First-principles data

Ir4Sn7Ge [P-43m]
functional: r²SCAN
cell volume per atom: 21 A^3/atom

SrAlNbO5 [C2/c]
functional: r²SCAN
cell volume per atom: 13 A^3/atom

monoclinic yttrium orthoborate
functional: HSE06
cell volume per atom: 11 A^3/atom
observed: YBO3 (Cmcm): volume = 10.89 Å³/atom (diffraction)

Zr$_{2}$NiOsSb$_{2}$ (zirconium nickel osmium antimonide) [P$\bar{4}$m2]
functional: r²SCAN
cell volume per atom: 20 A^3/atom

Co$_{3}$GeMn$_{3}$PSi [P$\bar{6}$]
functional: r²SCAN
cell volume per atom: 12 A^3/atom

Al$_{3}$As$_{3}$InSb [R3m]
functional: r²SCAN
cell volume per atom: 26 A^3/atom

phosphoryl nitride [P4$_{1}$]
functional: r²SCAN
cell volume per atom: 12 A^3/atom

CaZn$_{2}$Ga$_{2}$P$_{4}$ (calcium zinc gallium phosphide) [R$\bar{3}$m]
functional: r²SCAN
cell volume per atom: 20 A^3/atom

AlCrN$_{4}$O$_{2}$P$_{2}$ [Pmc2$_{1}$]
functional: r²SCAN
cell volume per atom: 9 A^3/atom

Ba$_{7}$Fe$_{2}$KNb$_{3}$O$_{24}$Ti$_{3}$ [R3m]
functional: r2SCAN+U
cell volume per atom: 13 A^3/atom

B$_{2}$CNbV [R3m]
functional: r²SCAN
cell volume per atom: 9 A^3/atom

B$_{6}$O$_{12}$Te [R$\bar{3}$]
functional: r²SCAN
cell volume per atom: 10 A^3/atom

Y3C4I2 [C2/m]
functional: r2SCAN+D4
cell volume per atom: 21 A^3/atom

O$_{6}$Rb$_{2}$TeW [P2$_{1}$3]
functional: HSE06
cell volume per atom: 17 A^3/atom

YAlF6 [Fm-3m]
functional: r²SCAN
cell volume per atom: 16 A^3/atom

cadmium germanium nitride [I$\bar{4}$2d]
functional: HSE06
cell volume per atom: 13 A^3/atom

Be$_{4}$GeTe$_{5}$ [P3m1]
functional: r2SCAN+rVV10
cell volume per atom: 23 A^3/atom

InAl4As5 [I-4]
functional: r2SCAN+rVV10
cell volume per atom: 24 A^3/atom

Ca$_{3}$HfLaO$_{14}$Ta$_{3}$ [R$\bar{3}$m]
functional: HSE06
cell volume per atom: 13 A^3/atom

In$_{5}$Lu$_{5}$Se$_{2}$Te$_{8}$ [R$\bar{3}$m]
functional: r²SCAN
cell volume per atom: 32 A^3/atom

As$_{3}$GeSi$_{2}$ [C2/m]
functional: r2SCAN+rVV10
cell volume per atom: 23 A^3/atom

BeMoN$_{2}$ (beryllium molybdenum nitride) [R3m]
functional: r2SCAN+rVV10
cell volume per atom: 9 A^3/atom

V$_{7}$Fe$_{17}$Ga$_{4}$Al$_{4}$ intermetallic [I4/mmm]
functional: r²SCAN
cell volume per atom: 12 A^3/atom

Mg2PdSb [F-43m]
functional: r²SCAN
cell volume per atom: 20 A^3/atom

C$_{2}$Mg$_{8}$NO$_{9}$Ti$_{4}$ [P$\bar{3}$m1]
functional: r²SCAN
cell volume per atom: 9 A^3/atom

As$_{3}$STh$_{2}$ [Pmma]
functional: r2SCAN+rVV10
cell volume per atom: 23 A^3/atom

wurtzite AlN [P63mc]
functional: r2SCAN+rVV10
cell volume per atom: 10 A^3/atom
observed: volume = 10.43 Å³/atom (diffraction)

Ra$_{2}$CuO$_{3}$ (radium copper oxide) [Cmcm]
functional: r2SCAN+U
cell volume per atom: 18 A^3/atom

BaPt intermetallic [Fm$\bar{3}$m]
functional: HSE06
cell volume per atom: 33 A^3/atom
observed: BaPt (P63/mmc): volume = 30.01 Å³/atom (293 K, diffraction)

Sc$_{3}$Se$_{4}$ (scandium selenide) [Cmmm]
functional: r²SCAN
cell volume per atom: 23 A^3/atom

AsGeLiO$_{5}$ [C2/m]
functional: r²SCAN
cell volume per atom: 11 A^3/atom

TiNb$_{3}$O$_{6}$ (titanium niobium oxide) [P6$_{3}$22]
functional: r2SCAN+U
cell volume per atom: 12 A^3/atom